r²SCAN+D3(BJ) run on copper tin oxide (CuSnO₂) (P4mm), 2D form, 3 layers (remark: doubtful) finished: WF = 5.3 eV
PET-OMat-S (machine-learned potential) run on Cs₃HBr₂ (P6̄m2) finished: formation enthalpy = -1.3 eV atom⁻¹
PBEsol run on NiAl₆ intermetallic (R3̄m), (112̄0) slab, 4.2 Å film finished: surface energy = 1.3 J m⁻²
PBEsol run on NiAs-type PtSn (P6₃/mmc), (101̄0) slab, 3.6 Å film finished: mean nearest-neighbor separation = 2.638 Å, vertical distance between the film's topmost and bottommost nuclei = 1.864 Å, smallest interatomic separation = 2.638 Å
PBEsol run on lacunar spinel GaTa₄Se₈, (001) slab, 5.2 Å film finished: WF = 4.7 eV
LDA run on β-silicon nitride, neutral V_N defect (site 1 of 2), 28-atom cell, N-rich (remark: doubtful: it includes the strain energy of another functional's geometry) finished: formation energy = 6.5 eV
r²SCAN+D3(BJ)-ATM run on calcium zinc oxide (CaZn₅O₆) (P3m1), neutral V_Zn defect (site 4 of 5), 36-atom cell, from the pure elements (remark: doubtful: it includes the strain energy of another functional's geometry) finished: formation energy = 6.1 eV
WC run on Au₅CuSn₆ intermetallic (R3̄), neutral V_Sn defect, 24-atom cell, from the pure elements (remark: doubtful: it includes the strain energy of another functional's geometry) finished: formation energy = 1.8 eV
PW91 run on GeSi₂N₄ (P2₁/m), neutral Cuᵢ defect, 28-atom cell (remark: doubtful: the moment doesn't fit the electron count, so bands are partly filled on this k-mesh) finished: net spin magnetisation per cell = 0.541 Bohr magnetons, largest local magnetic moment (spin contribution) = 0.127 Bohr magnetons
PBE run on GaPb₃ intermetallic (P6₃/mmc), neutral Pb_Ga defect, 24-atom cell finished: electronic density of states near the Fermi level (within about 0.4 eV) = 0.561 states/eV per atom
LDA run on beta-InSe (P63/mmc) finished: formation enthalpy = -0.5 eV atom⁻¹; vs expt.: InSe (R3m): formation enthalpy -118 kJ/mol, or -0.611 eV per atom (at 298 K)
PET-OMAD-S (machine-learned potential) run on Al₇InSb₇As (Cm) finished: formation enthalpy = -0.1 eV atom⁻¹
PBEsol run on TaSi₂ (tantalum disilicide) (Fddd), Zr_Ta defect, 25% Zr finished: electronic density of states near the Fermi level (within about 0.4 eV) = 0.311 states/eV per atom
HSE06@PBE run on CdHgS2 (R3m) finished: computed energy gap = 1.1 eV
PBEsol run on magnesium zinc sulfide (MgZn₂S₃) (P3m1), (112̄0) slab, 5.8 Å film finished: conduction band minimum below the vacuum level = 3.4 eV
SevenNet-l3i5 (machine-learned potential) run on scandium indium gallium oxide (Sc₂InGaO₆) (R3) finished: bulk modulus B_0 = 172 GPa
PBEsol run on Ga₅AsSb₄ (I4̄) finished: unit-cell edge length a = 9.516 Å, c lattice constant = 6.021 Å, mass density = 5.547 g/cm^3, mean nearest-neighbor separation = 2.554 Å, smallest interatomic separation = 2.473 Å
LDA run on WMoS₃Se (Cm) (remark: doubtful) finished: m_e* = 0.55 m0
PET-OMAD-S (machine-learned potential) run on indium gallium antimonide (In₄GaSb₅) (Imm2) finished: polycrystalline shear modulus in the Voigt-Reuss-Hill approximation = 20.47 GPa, Young's modulus (Voigt–Reuss–Hill average) = 52.70 GPa, highest Γ-point phonon frequency of the simulation cell = 197.3 1/cm
LDA run on BaSr₂P₂O₈ (R3̄m), neutral V_Sr defect, 26-atom cell finished: net spin magnetisation per cell = 1.997 Bohr magnetons, largest local magnetic moment (spin contribution) = 0.242 Bohr magnetons
PBE run on ZnSiN2 (R3m), (11-20) surface, 6.2 Å film finished: ionization energy = 5.6 eV
rev-vdW-DF2 run on Sn₂Ge₆Se₇S (Cm) finished: average bond length from Se to its 3 closest atoms = 2.667 Å, average bond length from S to its 3 closest atoms = 2.476 Å
PBEsol run on MoN (I4/mmm) finished: V/N = 11 A^3/atom; vs expt.: MoN (P63mc): volume 10.01 Å³/atom (diffraction)
PBE run on antifluorite magnesium plumbide, (111) slab, 15.9 Å film finished: WF = 3.3 eV